Calculated properties

Q: What does PBE give for ordered CsGaTe₁.₅S₀.₅ (P1, no. 1)?
A: The theoretical band gap is 1.67 eV.

Q: What does PBEsol give for a (110) slab of FeCo₂Pt (Pmmm, no. 47) (4.2 Å slab)?
A: The theoretical band gap is 0.00 eV.

Task: estimate the PBE0 result for ordered TiNiSi₀.₅Ge₀.₅ (P4̄m2, no. 115).
Answer: theoretical band gap 1.63 eV

Task: estimate the HSE06 result for a (101̄0) slab of B4 magnesium oxide (14.3 Å slab).
Answer: theoretical band gap 4.37 eV
In experiments on bulk MgO (Fm-3m), the band gap is 7.8 eV.

Q: What does r2SCAN give for a 2D form of boron arsenide (BAs) (P6₃/mmc, no. 194) (2L)?
A: The theoretical band gap is 0.46 eV.
As measured, bulk BAs (zincblende, F-43m) has a band gap of 1.82 eV.

Task: estimate the PBEsol result for a (010) film of FeSb2 (about 13 Å thick, with P for the outermost Sb).
Answer: theoretical band gap 0.00 eV

Q: What does PBE give for ScAl₂N₃ (Cc, no. 9)?
A: The theoretical band gap is 2.94 eV.

Q: What does LDA give for a sheet of Mo3S4Se2 (Cm) (1 layer)?
A: The theoretical band gap is 1.71 eV.